Computed values

Crystal; Space group; Case; Functional; Remark; Result; experimental value
Sc2Se2Te; R-3m, no. 166; -; rev-vdW-DF2; -; calculated energy gap 0.91 eV; -
indium gallium nitride InGaN2; P3m1, no. 156; -; HSE06; -; calculated energy gap 1.26 eV; In0.5Ga0.5N (alloy, wurtzite, P63mc): band gap 1.75 eV (film, 295 K, optical absorption)
InAlPSb; Pm, no. 6; -; LDA; -; "a 7.305 Å; unit-cell parameter b 4.213 Å; lattice constant c 7.306 Å; crystal density 4.618 g cm⁻³; average nearest-neighbor distance 2.502 Å; lattice parameter β (conventional cell) 109.6 degrees"; -
4H-SiC; P63mc, no. 186; ε_biax = -0.8% in the (11-20) plane; GFN1-xTB (tight binding); -; me* 0.54 m_e; unstrained SiC (4H, P63mc): electron mass 0.36 m_e (300 K)
silver indium antimonide Ag3In3Sb2; Pmm2, no. 25; at p = 4 GPa; PET-OMat-S (machine-learned potential); -; cell volume per atom 22.6 Å^3/atom; -
Zn2STe; R3m, no. 160; -; PBEsol; without LO-TO splitting; highest phonon wavenumber at q = 0 (without LO–TO splitting) 298 cm^-1; -
indium aluminum nitride InAl2N3; Immm, no. 71; -; PBE; -; "crystal density 5.786 g cm⁻³; average nearest-neighbor distance 2.059 Å; a 3.018 Å; unit-cell parameter b 4.371 Å; lattice constant c 9.174 Å; In-site bond length averaged over the 6 nearest neighbours 2.249 Å"; -
In4Se3S; P3m1, no. 156; -; PET-OMat-S+D3(BJ) (machine-learned potential); without LO-TO splitting; highest phonon wavenumber at q = 0 (without LO–TO splitting) 258 cm^-1; -
CdPSe3; R-3, no. 148; (0001) in-plane biaxial strain of +2%, no out-of-plane cell relaxation; PET-OMAD-S+D3(BJ) (machine-learned potential); -; "strain energy Es 6.391 meV atom⁻¹; direction-averaged in-plane stress σip (positive for tension) 2.190 GPa"; -
YCd4PO4; P4/mmm, no. 123; -; PBE; -; "single-crystal elastic constant C33 134.4 GPa; single-crystal elastic constant C44 29.45 GPa; VRH Poisson's ratio 0.322; polycrystalline longitudinal elastic wave velocity vl 4.645 km/s; isotropic aggregate VS 2.382 km/s; Debye temperature from elastic constants 309.4 K"; -
SiGe; P3m1, no. 156; -; PET-OMAD-S (machine-learned potential); -; "single-crystal elastic constant C44 39.58 GPa; VRH Poisson's ratio 0.246; Vickers hardness (empirical model) 6.998 GPa; polycrystalline longitudinal elastic wave velocity vl 5.915 km/s; isotropic aggregate VS 3.432 km/s; Debye temperature from elastic constants 409.3 K"; -
Ca3PSb; P3m1, no. 156; at p = 2 GPa; MACE-MPA-0 (machine-learned potential); -; cell volume per atom 28.8 Å^3/atom; -